formula & symmetry & case & expt. & functional & remark & result \\
\hline
AuAgIn6 & R-3m & using the AuAgTl6 cell parameters & - & DFT-PBE & - & nearest-neighbor distance averaged over all atoms 3.056 angstrom; mean first-shell distance at the In site 3.528 angstrom \\
Sc4Fe2InAl & Pmmm & - & - & DFT-PBE & - & longest center-to-vertex distance in the Fe coordination polyhedron 2.729 angstrom \\
Au2ClBr & P3m1 & - & - & DFT-PBEsol & - & lowest zone-centre optic mode frequency (negative when imaginary) -43.99 1/cm \\
HfPtSi2 & Pmmm & - & - & DFT-PBEsol & - & mean atomic volume 15.2 Å³ per atom \\
cubic double perovskite Sr2NiMoO6 & - & (001) biaxial strain, ε = +1% & unstrained Sr2NiMoO6 (I4/m): ordered moment = 1.92 μB (for Ni, 2 K, neutron powder diffraction) & DFT-PBEsol & - & largest atomic spin magnetic moment 1.556 Bohr magnetons; E(ε) − E(0) 1.814 meV/atom; direction-averaged in-plane stress σip (positive for tension) 2.638 GPa \\
O-form P2O5 & - & - & - & BLYP & doubtful & directionally averaged hole effective mass (harmonic mean) 6.155 m_0 \\
RhCu & P-6m2 & - & - & AM05 & doubtful: it includes the strain energy of another functional's geometry & formation energy per atom 0.12 eV per atom \\
Sn3SiO8 & P2 & +3% uniaxial strain along [100], other dimensions held & - & PET-OMat-S (machine-learned potential) & - & E(ε) − E(0) 8.252 meV/atom; axial stress under uniaxial loading (tensile positive) 7.803 GPa \\
Sn3Ge3Si6N16 & P1 & (010) biaxial strain, ε = -1.5% & - & PET-OMat-S+D3(BJ) (machine-learned potential) & - & mean atomic volume 12.1 Å³ per atom \\
RbNb2O5 & Cmmm & -2.25% (001) biaxial strain, out-of-plane dimension fixed & - & DFT-PBEsol & - & mean density of states in a window of roughly ±0.2 eV centred on EF 0.182 states/eV per atom; E(ε) − E(0) 20.67 meV/atom; direction-averaged in-plane stress σip (positive for tension) -11.97 GPa \\
TiSiO4 & Cmmm & - & - & DFT-PBE & - & computed electronic band gap 1.12 eV \\
LaRu3Sn2 & P6/mmm & - & - & WC & - & magnetic moment per atom 0.14 Bohr magnetons per atom \\
YNbO4 & I-4m2 & -1.2% biaxial strain in the (100) plane & unstrained YNbO4 (C2/c): density = 5.52 g/cm³ & DFT-PBEsol & - & unit-cell edge length c 10.81 angstrom; ρ 4.757 g/cc; nearest-neighbor distance averaged over all atoms 1.997 angstrom; minimum distance from Y to its nearest neighbors 2.122 angstrom; longest center-to-vertex distance in the Y coordination polyhedron 2.139 angstrom; strain perpendicular to the (100) plane 0.827 % \\
LaNi2Si3 & P6/mmm & +2.4% biaxial strain in the (0001) plane & - & PET-OMAD-S (machine-learned potential) & - & mean atomic volume 15.1 Å³ per atom \\
nitratine (NaNO3) & - & under 4 GPa & NaNO3 (R-3c) at ambient pressure: volume = 12.50 Å³/atom (diffraction) & PET-OMat-S (machine-learned potential) & - & mean atomic volume 11.6 Å³ per atom \\
Sb2Se2Te & R-3m & (0001) biaxial strain, ε = +2% & - & GW (G0W0@PBE) & - & computed electronic band gap 0.27 eV \\
Cu2CN2 & I4/mmm & -2.25% (100) biaxial strain, out-of-plane dimension fixed & - & MACE-MPA-0 (machine-learned potential) & - & E(ε) − E(0) -1.604 meV/atom; direction-averaged in-plane stress σip (positive for tension) -3.886 GPa \\
Sr2Au2SiGe & Pmm2 & - & - & DFT-PBEsol & - & ρ 7.670 g/cc; nearest-neighbor distance averaged over all atoms 2.763 angstrom; cell parameter a 4.332 angstrom; unit-cell parameter b 4.426 angstrom; unit-cell edge length c 7.564 angstrom; average Au-site bond length (3 nearest neighbors) 2.512 angstrom \\
Sn6Ge2SSe5Te2 & Pm & - & - & PW91 & - & directionally averaged hole effective mass (harmonic mean) 0.804 m_0 \\
TiW & Cmmm & ε = +3.6% along [001], all other strain components zero & - & PBEsol+SOC & - & mean density of states in a window of roughly ±0.2 eV centred on EF 1.489 states/eV per atom; mean carrier speed at the Fermi energy 3.626 10⁵ m/s \\
SnGe & I-4m2 & (001) biaxial strain, ε = +2.4% & - & GFN1-xTB (tight binding) & - & mean atomic volume 28.9 Å³ per atom \\
HgZnSe2 & P2 & - & - & DFT-PBEsol & - & ρ 7.770 g/cc; nearest-neighbor distance averaged over all atoms 2.491 angstrom; cell parameter a 7.136 angstrom; unit-cell parameter b 4.086 angstrom; unit-cell edge length c 9.322 angstrom; cell angle beta (conventional cell) 90.27 deg \\
Ga4PAs2Sb & Pm & - & - & PET-OMat-S (machine-learned potential) & - & lowest zone-centre optic mode frequency (negative when imaginary) 47.70 1/cm \\
HgGeS2 & - & ultrathin sheet, using the HgGeSe2 cell parameters & - & DFT-HSE06 & doubtful & IP 6.37 eV \\
K5Sr2Bi3 & I4/mmm & - & - & PET-OMat-S (machine-learned potential) & - & formation energy per atom -0.53 eV per atom \\
ZnBi2S4 & - & ultrathin sheet & - & HSEsol & - & IP 6.50 eV \\
KBiS2 & R-3m & - & - & DFT (LDA) & - & Hill-averaged shear modulus GH 27.31 GPa; Hill Young's modulus EH 69.16 GPa; C11 90.05 GPa; C12 26.82 GPa; C13 34.38 GPa \\
Li2InPb & Fm-3m & - & - & PBE+D3 & - & mean atomic volume 20.2 Å³ per atom \\
TiGeO4 & Pmmm & -2% [100] uniaxial strain & - & DFT-HSE06 & - & computed electronic band gap 3.08 eV \\
HfSnTe4 & P-4m2 & - & - & DFT-PBE & - & mean density of states in a window of roughly ±0.2 eV centred on EF 0.504 states/eV per atom \\
Al2NP & R3m & - & - & DFT-PBEsol & - & formation energy per atom -0.69 eV per atom \\
MnFe2Pt2Co7 & Pmm2 & +1.5% [100]/[010] shear strain & - & MACE-MPA-0 (machine-learned potential) & - & E(ε) − E(0) 0.968 meV/atom; stress in shear 1.688 GPa \\